First-principles data

Task: estimate the PBE result for ordered AlAs₀.₇₅P₀.₂₅ (P-43m).
Answer: static dielectric constant κ 11.3

Q: What does PBEsol give for ordered ZnTe₀.₅Se₀.₅ (P-4m2) (remark: doubtful)?
A: The static dielectric constant κ is 11.2.

Q: What does PBEsol give for Sc4AlInN6 (C2/m)?
A: The static dielectric constant κ is 44.4.

Task: estimate the PBEsol result for NaCl-type LiBr.
Answer: static dielectric constant κ 12.5
In the lab, LiBr (Fm-3m) shows a static permittivity of 13.25 (tabulated).

Q: What does PBEsol give for VNbBi₂O₈ (I-4m2)?
A: The static dielectric constant κ is 52.9.

Task: estimate the PBEsol result for Hf2ZrTiO8 (I-4).
Answer: static dielectric constant κ 42.0

Task: estimate the PBE result for antifluorite Na2Se (Fm-3m).
Answer: static dielectric constant κ 7.5

Task: estimate the PBEsol result for ZnCdRh4O8 (F-43m) (remark: doubtful).
Answer: static dielectric constant κ 13.2

Task: estimate the PBEsol result for ordered Sc₂Mg₀.₅Zn₀.₅O₄ (F-43m).
Answer: static dielectric constant κ 15.9

Q: What does PBEsol give for LiNa₂N₃O₆ (Imm2)?
A: The static dielectric constant κ is 14.7.

Task: estimate the PBEsol result for Na3PSe4 (P-421c) (remark: doubtful).
Answer: static dielectric constant κ 10.5

Task: estimate the PBE result for NbAlMg₂O₆ (R3).
Answer: static dielectric constant κ 15.9

Q: What does PBE give for ordered Sc₀.₅In₀.₅N (C2/m)?
A: The static dielectric constant κ is 51.5.

Task: estimate the PBEsol result for rutile ZnF₂.
Answer: static dielectric constant κ 7.8

Task: estimate the PBE result for Ge2N2O (Imm2).
Answer: static dielectric constant κ 7.9

Q: What does PBEsol give for AlScO₃ (R3c)?
A: The static dielectric constant κ is 15.2.